DFT results

cubic VN [Fm$\bar{3}$m, No. 225], at a pressure of 9 GPa / PET-OMAD-S (machine-learned potential) / volume: 8.2 Å³ per atom; vs observed: VN (Fm-3m) at ambient pressure: volume = 8.77 Å³/atom (diffraction)
cubic EuTe [Fm$\bar{3}$m, No. 225], [111] axis strained uniaxially by +1% / DFT-PBE / magnetic moment: 3.49 μB per atom
ZrS [P4/nmm], -1.5% biaxial strain in the (001) plane / DFT (LDA) / density of states within about 0.2 eV of the Fermi level: 0.658 states/eV per atom / energy relative to the unstrained cell: 8.834 meV/atom / mean in-plane stress, positive in tension: -5.386 GPa
tetragonal PdCoFe$_{2}$ [P4/mmm, No. 123] / PET-OMat-S (machine-learned potential) / shear modulus (Hill average): 58.60 GPa / Young's modulus (Hill average): 157.7 GPa / elastic constant C11: 229.1 GPa / elastic constant C12: 110.7 GPa / elastic constant C13: 158.5 GPa / elastic constant C33: 232.1 GPa
monoclinic YLaO$_{3}$ [Cm, No. 8], (001) biaxial strain, ε = +1% / PET-OMat-S (machine-learned potential) / energy relative to the unstrained cell: 2.115 meV/atom / mean in-plane stress, positive in tension: 2.184 GPa
57R-SiC / MEAM (force field) / volume: 10.4 Å³ per atom; vs observed: SiC (P3m1): volume = 10.34 Å³/atom (diffraction)
monoclinic SnZrSe$_{4}$ [P2/m, No. 10], (100) biaxial strain, ε = +1.5% / DFT (LDA) / energy relative to the unstrained cell: 3.351 meV/atom / mean in-plane stress, positive in tension: 1.459 GPa
In2AlGaPAs3 [R3m] / DFT-PBE / lattice constant a: 4.168 Å / lattice constant c: 41.09 Å / density: 4.690 g/cm³ / mean distance to the nearest neighbour: 2.517 Å
tetragonal MoWO$_{6}$ [P4/mmm, No. 123], at a pressure of 4 GPa / DFT-PBEsol / volume: 13.5 Å³ per atom
Fe3Co2Pt [P4/mmm] / MACE-MPA-0 (machine-learned potential) / formation energy: -0.06 eV per atom
cubic CsNaGeCl$_{6}$ [F$\bar{4}$3m, No. 216] / CHGNet 0.3.0 (machine-learned potential) / volume: 31.3 Å³ per atom
Ba2RuSnO6 [Fm-3m] / DFT-PBE (remark: doubtful: it includes the strain energy of another functional's geometry) / formation energy: -1.82 eV per atom
orthorhombic VInO$_{4}$ [Cmmm, No. 65] / rSCAN / calculated smallest direct gap: 0.900 eV
trigonal Cd$_{2}$BeS$_{2}$Se [P3m1, No. 156] / PET-OMat-S (machine-learned potential) / bulk modulus: 57 GPa
orthorhombic SnCd$_{2}$MgO$_{4}$ [Amm2, No. 38], [010] axis strained uniaxially by -2% / PBE+D3(BJ) / electron effective mass: 0.32 electron masses
CoNiB [Fmmm], -2.4% biaxial strain in the (100) plane / SevenNet-0 (machine-learned potential) / energy relative to the unstrained cell: 11.48 meV/atom / mean in-plane stress, positive in tension: -9.103 GPa
cubic BaCsI$_{3}$ [Pm$\bar{3}$m, No. 221] / SevenNet-0+D3(BJ) (machine-learned potential) (remark: without LO-TO splitting) / highest zone-center phonon: 126 cm⁻¹
orthorhombic Si$_{2}$GeO$_{6}$ [C222, No. 21] / PBEsol+D3 (remark: doubtful) / hole mass (harmonic mean over directions): 2.586 m_e
trigonal Al$_{2}$GaN$_{3}$ [P3m1, No. 156], P3m1 ordering, 17% unlike pairs / PBE+D3(BJ) (remark: doubtful: it includes the strain energy of another functional's geometry) / formation energy: -1.30 eV per atom
ZrTe2, sheet / DFT (LDA) (remark: without LO-TO splitting) / highest zone-center phonon: 220 cm⁻¹
cubic AlSb [F$\bar{4}$3m, No. 216], (001) biaxial strain, ε = +1% / PW91 / hole mass (harmonic mean over directions): 0.164 m_e; vs observed: unstrained AlSb (F-43m): hole mass = 0.4 m_e (mean value)
monoclinic H$_{4}$NiO$_{2}$BrCl [Cm, No. 8] / DFT-PBE / formation energy: -0.83 eV per atom
GaInS$_{2}$, two-dimensional (2D) nanosheet, biaxial in-plane strain ε = +3% / CHGNet 0.3.0 (machine-learned potential) / energy relative to the unstrained cell: 6.907 meV/atom / mean in-plane stress, positive in tension: 1.122 N/m
orthorhombic TiSi [Cmmm, No. 65], (001) biaxial strain, ε = +0.75% / DFT-PBE / lowest optical phonon at the zone centre (negative if imaginary): 126.2 cm⁻¹
hexagonal TiZrN$_{2}$ [P$\bar{6}$m2, No. 187] / DFT (LDA) (remark: doubtful) / mean Fermi velocity: 4.400 10⁵ m/s
MgZnO2 [P3m1], +3% uniaxial strain along [11-20], other dimensions held / DFT-PBEsol (remark: without LO-TO splitting) / highest zone-center phonon: 508 cm⁻¹
rhombohedral RhRu [R$\bar{3}$m, No. 166], (11$\bar{2}$0) biaxial strain, ε = -1.5% / DFT-r2SCAN / lattice constant c: 13.02 Å / density: 12.66 g/cm³ / mean distance to the nearest neighbour: 2.651 Å / shortest distance from Ru to its first shell of neighbours: 2.651 Å / longest distance from Ru to its first shell of neighbours: 2.700 Å / strain normal to the (11-20) plane: 0.914 %
orthorhombic Sn$_{2}$PbBaO$_{6}$ [Amm2, No. 38], (001) biaxial strain, ε = +1% / PET-OMAD-S+D3(BJ) (machine-learned potential) / lowest optical phonon at the zone centre (negative if imaginary): -44.82 cm⁻¹
rhombohedral ZnMgGe$_{2}$O$_{6}$ [R3, No. 146], [11$\bar{2}$0] axis strained uniaxially by +1.2% / mBJ / electron effective mass: 0.38 electron masses
rhombohedral GeMo$_{2}$SnTe$_{6}$ [R3, No. 146], (0001) biaxial strain, ε = -0.5% / rev-vdW-DF2 / volume: 28.9 Å³ per atom
cubic NbNa$_{3}$S$_{4}$ [P$\bar{4}$3m, No. 215] / DFT-PBEsol / calculated smallest direct gap: 3.035 eV
monoclinic B$_{6}$AlSb$_{7}$ [Cm, No. 8], under uniaxial strain of +2.4% in the [100] direction, other dimensions fixed / PET-OMAD-S+D3(BJ) (machine-learned potential) / energy relative to the unstrained cell: 5.446 meV/atom / uniaxial stress, positive in tension: 3.842 GPa